Simulation summary

- CaPtO3 in Cmcm, (130) surface: r²SCAN+rVV10 surface energy γ 1.68 J m-2
- trigonal Bi₃SeBr₇ in P3m1: DFT (r2SCAN) magnetic moment 0.00 μB per atom
- tetragonal Al₇Os₅Sc in I4mm: DFT (r2SCAN) V/N 14.2 Å³/atom
- SmOI in P4/nmm: the Hubbard-I limit (on PBEsol, with multiplets scaled to measurement) Hubbard-I f-ion valence 3, VB → f electron transfer energy in the Hubbard-I limit 3.7 eV
- rhombohedral Th₃La₅Ge₆ in R3, species: Ge O2: DFT (r2SCAN) energy released by reaction with elemental solid Ge 1.71 eV per Ge atom, mass of Ge taken up in step 1 relative to initial sample mass 3.0 %, energy liberated on incorporation of O₂ 12.47 eV per molecule, first-step gravimetric O₂ capacity 1.3 %
- cubic CuNiP₆ in Pn3̄, (110) face: DFT (r2SCAN) (remark: on the first side of (110), with the saddle 0.42 eV below the gas) dissociative adsorption barrier of gas-phase H₂S (r2SCAN) 0.00 eV
- monoclinic Cr₄Fe₂O₁₅ in C2, (201̄) face: r²SCAN+U+rVV10 IP 7.72 eV
- tetragonal GaAg₅Si₂O₈ in P4̄: DFT (r2SCAN) magnetic moment 0.00 μB per atom
- monoclinic NaNO₃ in P2₁/m, (120) face: r²SCAN+rVV10 (remark: perhaps lowered by a distortion) surface energy γ 0.29 J m-2
- hexagonal Y₆Sr₄Si₆O₂₅ in P6̄: DFT (r2SCAN) magnetic moment 0.00 μB per atom
- hexagonal W₂Ti₂C₃N in P6₃/mmc: DFT (r2SCAN) shear modulus G 226 GPa, Young's modulus 554 GPa
- triclinic AuZn₄LiSi₄F₃₀ in P1̄: r²SCAN+rVV10 ρ 4.38 g/cc, energy relative to competing phases 24 meV atom⁻¹, cohesion energy 4.25 eV per atom
- triclinic Ga₂Ni₇O₁₀ in P1: r²SCAN+U heat of formation -1.45 eV per atom
- rhombohedral Y₄Ba₃O₉ in R3: hybrid DFT (HSE06) magnetic moment 0.00 μB per atom
- hexagonal Ti₂SiC in P6₃/mmc, (101̄2) face: DFT (r2SCAN) surface energy γ 2.41 J m-2
- fcc Pt, (110) face: DFT (r2SCAN) surface energy γ 1.90 J m-2 [lab value: Pt (Fm-3m): mean surface energy = 2.28 J/m² (at the melting point)]